{"formula": "tungsten(IV) sulfide", "sg": "P63/mmc, #194", "case": "2D sheet, thickness of 2 layers", "xc": "rVV10", "valence band maximum below the vacuum level [eV]": 5.5, "lab value": "WS2 (R3m): ionisation energy = 5.74 eV (film, 1 layer)"}
{"formula": "cubic dilithium sulfide", "case": "(111) face, thickness t = 13.2 Å", "xc": "TPSS", "valence band maximum below the vacuum level [eV]": 4.7}
{"formula": "Al4SiO8", "sg": "C2/m", "case": "(001) surface, 22.3 Å film", "xc": "DFT-LDA", "valence band maximum below the vacuum level [eV]": 6.9}
{"formula": "alpha-Ga2O3", "sg": "R-3c", "case": "(0001) surface, 6.7 Å film", "xc": "revPBE", "valence band maximum below the vacuum level [eV]": 7.0}
{"formula": "GeP2Si", "sg": "Cm, #8", "case": "2D sheet, thickness of 2 layers", "xc": "PBE+D3", "remark": "doubtful", "valence band maximum below the vacuum level [eV]": 4.8}
{"formula": "AsIn3PSb", "sg": "Imm2, #44", "case": "(100) face, thickness t = 4.4 Å", "xc": "GGA-PBEsol", "valence band maximum below the vacuum level [eV]": 4.8}
{"formula": "zinc gallium sulfide", "case": "(101) slab, around 9 Å in thickness, indices relative to the ordered structure's axes", "xc": "DFT-LDA", "valence band maximum below the vacuum level [eV]": 6.5}
{"formula": "BiGeScTe4", "sg": "R3m, #160", "case": "2D sheet, 1 ML", "xc": "rev-vdW-DF2", "remark": "doubtful", "valence band maximum below the vacuum level [eV]": 4.8}